Calculated properties

At the DFT (r2SCAN) level, Hf3MgN4 in I4/mmm, No. 139 (uniaxial strain ε = +0.75% along [001]) shows an atomic volume of 11.2 A^3/atom.
According to DFT (r2SCAN), ZrPd5Ag2 in I4/mmm has an atomic volume of 16.1 A^3/atom.
When Ti (P63/mmc) is measured, the volume is 17.66 Å³/atom (diffraction). At the DFT (LDA) level, omega-phase titanium shows an atomic volume of 15.8 A^3/atom.
According to hybrid DFT (HSE06), Cs2LiYI6 in Fm-3m has an atomic volume of 43.5 A^3/atom.